Computed values

(POCl3)(Cl2) (space group Pc), gap: HSE06, wavelength: 589, thickness: 500; an independent-particle absorption spectrum (r2SCAN+D4, shifted to HSE06's gap); calculated height of the onset of absorption above the band gap: 0.04 eV; spread of the onset of absorption between polarisations: 0.04 eV; absorption coefficient at 589 nm: 0.00 per μm; limiting solar efficiency of a film 500 nm thick: 0.0 %; refractive index at 589 nm: 1.68; birefringence at 589 nm: 0.162
Cs2SiH2Br4 (space group I4/mmm), gap: G0W0, wavelength: 589, thickness: 500; an independent-particle absorption spectrum (r2SCAN+rVV10, shifted to G0W0's gap); calculated height of the onset of absorption above the band gap: 0.64 eV; refractive index at 589 nm: 1.64; birefringence at 589 nm: 0.088
LuInN2 (space group R-3m), gap: HSE06, wavelength: 589, thickness: 500; an independent-particle absorption spectrum (r2SCAN, shifted to HSE06's gap); calculated height of the onset of absorption above the band gap: 0.33 eV; spread of the onset of absorption between polarisations: 0.19 eV; absorption coefficient at 589 nm: 0.00 per μm; limiting solar efficiency of a film 500 nm thick: 5.3 %; refractive index at 589 nm: 2.81; birefringence at 589 nm: 0.087
Ruddlesden-Popper Ba2PbO4, gap: HSE06, wavelength: 589, thickness: 500; an independent-particle absorption spectrum (r2SCAN, shifted to HSE06's gap); calculated height of the onset of absorption above the band gap: 0.70 eV; spread of the onset of absorption between polarisations: 0.02 eV; absorption coefficient at 589 nm: 0.00 per μm; limiting solar efficiency of a film 500 nm thick: 2.4 %; refractive index at 589 nm: 2.17; birefringence at 589 nm: 0.102
MgV4O5 (space group I4/mmm), gap: HSE06, wavelength: 589, thickness: 500; an independent-particle absorption spectrum (r2SCAN, shifted to HSE06's gap); calculated height of the onset of absorption above the band gap: 0.34 eV; spread of the onset of absorption between polarisations: 0.31 eV; absorption coefficient at 589 nm: 0.00 per μm; limiting solar efficiency of a film 500 nm thick: 2.3 %; Abbe number: 17.0
Ba2CrRuO6 (space group Fm-3m), gap: own, wavelength: 589, thickness: 500; r2SCAN+U; calculated height of the onset of absorption above the band gap: 0.40 eV; calculated Kane energy of the transition across the least direct gap: 0.00 eV; spread of the onset of absorption between polarisations: 0.00 eV; absorption coefficient at 589 nm: 12.36 per μm; limiting solar efficiency of a film 500 nm thick: 21.9 %; refractive index at 589 nm: 2.57
CdIn2S4 (space group Fd-3m), gap: G0W0, wavelength: 480, thickness: 500; an independent-particle absorption spectrum (r2SCAN+rVV10, shifted to G0W0's gap); calculated height of the onset of absorption above the band gap: 0.36 eV; refractive index at 480 nm: 2.70; birefringence at 480 nm: 0.000; vs measured: refractive index 2.55
TiSbI3Cl4 (space group P63mc), gap: HSE06, wavelength: 589, thickness: 500; an independent-particle absorption spectrum (r2SCAN+D4, shifted to HSE06's gap); calculated height of the onset of absorption above the band gap: 0.03 eV; spread of the onset of absorption between polarisations: 0.00 eV; absorption coefficient at 589 nm: 0.00 per μm; limiting solar efficiency of a film 500 nm thick: 12.3 %; refractive index at 589 nm: 2.38; birefringence at 589 nm: 0.199
BaBiO2I (space group Cmcm), gap: HSE06, wavelength: 589, thickness: 500; an independent-particle absorption spectrum (r2SCAN+rVV10, shifted to HSE06's gap); calculated height of the onset of absorption above the band gap: 0.46 eV; spread of the onset of absorption between polarisations: 0.27 eV; absorption coefficient at 589 nm: 0.00 per μm; limiting solar efficiency of a film 500 nm thick: 0.0 %; refractive index at 589 nm: 2.19; birefringence at 589 nm: 0.112
KCuSe (space group P63/mmc), gap: HSE06, wavelength: 808, thickness: 500; an independent-particle absorption spectrum (r2SCAN, shifted to HSE06's gap); calculated height of the onset of absorption above the band gap: 0.00 eV; refractive index at 808 nm: 2.63; birefringence at 808 nm: 0.812
Na2Sr(OH)2S·6H2O (space group P4mm), gap: HSE06, wavelength: 589, thickness: 500; an independent-particle absorption spectrum (r2SCAN+rVV10, shifted to HSE06's gap); calculated height of the onset of absorption above the band gap: 0.08 eV; refractive index at 589 nm: 1.66; birefringence at 589 nm: 0.009
ZnBeS2 (space group I-42d), gap: HSE06, wavelength: 589, thickness: 500; an independent-particle absorption spectrum (r2SCAN, shifted to HSE06's gap); calculated height of the onset of absorption above the band gap: 0.64 eV; spread of the onset of absorption between polarisations: 0.03 eV; absorption coefficient at 589 nm: 0.00 per μm; limiting solar efficiency of a film 500 nm thick: 0.0 %; Abbe number: 26.1
perovskite SrHfS3 (space group Pnma), gap: HSE06, wavelength: 450, thickness: 500; an independent-particle absorption spectrum (r2SCAN, shifted to HSE06's gap); calculated height of the onset of absorption above the band gap: 0.06 eV; refractive index at 450 nm: 3.51; birefringence at 450 nm: 0.103
La3BiS6 (space group P21/m), gap: HSE06, wavelength: 589, thickness: 500; an independent-particle absorption spectrum (r2SCAN+rVV10, shifted to HSE06's gap); calculated height of the onset of absorption above the band gap: 0.46 eV; spread of the onset of absorption between polarisations: 0.69 eV; absorption coefficient at 589 nm: 0.65 per μm; limiting solar efficiency of a film 500 nm thick: 16.2 %
vacancy-ordered double perovskite Rb2PtBr6, gap: HSE06, wavelength: 589, thickness: 500; an independent-particle absorption spectrum (r2SCAN+rVV10, shifted to HSE06's gap); calculated height of the onset of absorption above the band gap: 0.65 eV; refractive index at 589 nm: 2.29; birefringence at 589 nm: 0.000
ThTiO4 (space group I41/amd), gap: HSE06, wavelength: 589, thickness: 500; an independent-particle absorption spectrum (r2SCAN, shifted to HSE06's gap); calculated height of the onset of absorption above the band gap: 0.36 eV; refractive index at 589 nm: 2.02; birefringence at 589 nm: 0.159
AgInP2Se6 (space group P-31c), gap: G0W0, wavelength: 475, thickness: 500; an independent-particle absorption spectrum (r2SCAN+rVV10, shifted to G0W0's gap); calculated height of the onset of absorption above the band gap: 0.61 eV; refractive index at 475 nm: 3.46; birefringence at 475 nm: 0.528
LaCuS2 (space group P21/c), gap: HSE06, wavelength: 589, thickness: 500; an independent-particle absorption spectrum (r2SCAN, shifted to HSE06's gap); calculated height of the onset of absorption above the band gap: 0.08 eV; spread of the onset of absorption between polarisations: 0.50 eV; absorption coefficient at 589 nm: 0.00 per μm; limiting solar efficiency of a film 500 nm thick: 16.3 %; refractive index at 589 nm: 3.07; birefringence at 589 nm: 0.200
Sc(SO4)Br (space group C2/c), gap: HSE06, wavelength: 589, thickness: 500; an independent-particle absorption spectrum (r2SCAN+rVV10, shifted to HSE06's gap); calculated height of the onset of absorption above the band gap: 0.04 eV; refractive index at 589 nm: 1.82; birefringence at 589 nm: 0.186
MgIn2Se4 (space group Fd-3m), gap: G0W0, wavelength: 589, thickness: 500; an independent-particle absorption spectrum (r2SCAN+rVV10, shifted to G0W0's gap); calculated height of the onset of absorption above the band gap: 0.42 eV; refractive index at 589 nm: 2.80; birefringence at 589 nm: 0.000